Computed values

Q: What does HSE06 give for Ru4RhNi [P3m1] (at 2.5 GPa)?
A: The volume is 13 Å³/atom.

Task: estimate the SevenNet-l3i5 (machine-learned potential) result for D019 Ti3In [P63/mmc] (+0.5% uniaxial strain along [1-100]).
Answer: volume 18 Å³/atom

Q: What does r2SCAN give for Ir2 Te2 Y7 [Imm2] (+1.5% biaxial strain in the (010) plane)?
A: The volume is 27 Å³/atom.

Q: What does MACE-MPA-0 (machine-learned potential) give for Mg5 O1 Pb2 Sr1 [Cm]?
A: The volume is 23 Å³/atom.

Task: estimate the PBEsol result for CaPdAgSn2 [I-4m2].
Answer: volume 23 Å³/atom

Q: What does HSE06 give for As4 Ga3 In4 P3 [R3m] (at 6 GPa)?
A: The volume is 23 Å³/atom.

Q: What does B3LYP give for cubic perovskite lithium tantalate?
A: The volume is 12 Å³/atom.
Experiment gives LiTaO3 (R3c) a volume of 10.57 Å³/atom (293 K, diffraction).

Task: estimate the HSE06+D3 result for bromoform (CHBr₃) [P6₃] (at 8 GPa).
Answer: volume 18 Å³/atom

Q: What does r2SCAN give for Ag2 Li1 Pt5 [I4/mmm] (-1.5% biaxial strain in the (001) plane)?
A: The volume is 15 Å³/atom.

Task: estimate the rev-vdW-DF2 result for rhombohedral antimony tritelluride.
Answer: volume 33 Å³/atom
When it is measured, the volume is 31.97 Å³/atom (302 K, diffraction).

Q: What does PBEsol give for Lu3 N5 O2 Ta2 [I4/mmm]?
A: The volume is 13 Å³/atom.

Task: estimate the PBEsol result for Hf2 Mg2 Mn1 [I4/mmm].
Answer: volume 19 Å³/atom

Task: estimate the PBEsol result for C1 Sr3 [Cmme].
Answer: volume 35 Å³/atom

Q: What does HSE06 give for Ba4 Cd1 O5 [I4/m]?
A: The volume is 19 Å³/atom.

Task: estimate the PBEsol result for Au2 S3 Si1 Te1 Zn1 [Cm].
Answer: volume 22 Å³/atom

Task: estimate the PBEsol result for In3 La1 Mg1 Pt1 [Pmma] (-1.5% biaxial strain in the (001) plane).
Answer: volume 22 Å³/atom

Task: estimate the r2SCAN result for TaRh4Al5 [P4/mmm].
Answer: volume 14 Å³/atom

Q: What does HSE06 give for tantalum phosphide (TaP) [I4₁md]?
A: The volume is 16 Å³/atom.

Task: estimate the SevenNet-0 (machine-learned potential) result for La2 Lu1 Mg3 N3 O3 [C2/m].
Answer: volume 14 Å³/atom

Task: estimate the r2SCAN+D4 result for C2H6N10O2 [P-1] (-2% biaxial strain in the (001) plane).
Answer: volume 8 Å³/atom
Experiment gives unstrained C2H6N10O2 (P-1) a volume of 8.77 Å³/atom (298 K, diffraction).

Q: What does MACE-MPA-0+D3(BJ) (machine-learned potential) give for Cs2Pb2STe2 [C2/m]?
A: The volume is 43 Å³/atom.

Task: estimate the PBEsol result for Al5 Co1 Pt4 [P4/mmm].
Answer: volume 14 Å³/atom

Q: What does PET-OMAD-S (machine-learned potential) give for Cd3 Mg1 Se1 Te3 [R3m]?
A: The volume is 32 Å³/atom.

Q: What does PBEsol give for Cu2 Ge1 Mg1 S2 Te2 [C2]?
A: The volume is 23 Å³/atom.

Task: estimate the PET-OMat-S (machine-learned potential) result for Re7 V1 [P4/mmm].
Answer: volume 15 Å³/atom

Q: What does PET-OMat-S (machine-learned potential) give for LaPt2Ga2 [P4/nmm]?
A: The volume is 20 Å³/atom.

Task: estimate the r2SCAN result for Ni2 Pd3 Ru4 [Immm].
Answer: volume 13 Å³/atom

Q: What does r2SCAN give for LiAlW2O8 [P-3m1]?
A: The volume is 13 Å³/atom.

Q: What does r2SCAN give for Hf1 O3 Zn1 [R3c]?
A: The volume is 11 Å³/atom.

Q: What does PBEsol give for Ni1 Sc5 [P6₃/mmc]?
A: The volume is 21 Å³/atom.

Task: estimate the optB88-vdW result for N4 P1 Sc1 Zn2 [I4̄].
Answer: volume 12 Å³/atom

Q: What does MACE-MPA-0 (machine-learned potential) give for Al1 As1 In1 P1 [Cm]?
A: The volume is 25 Å³/atom.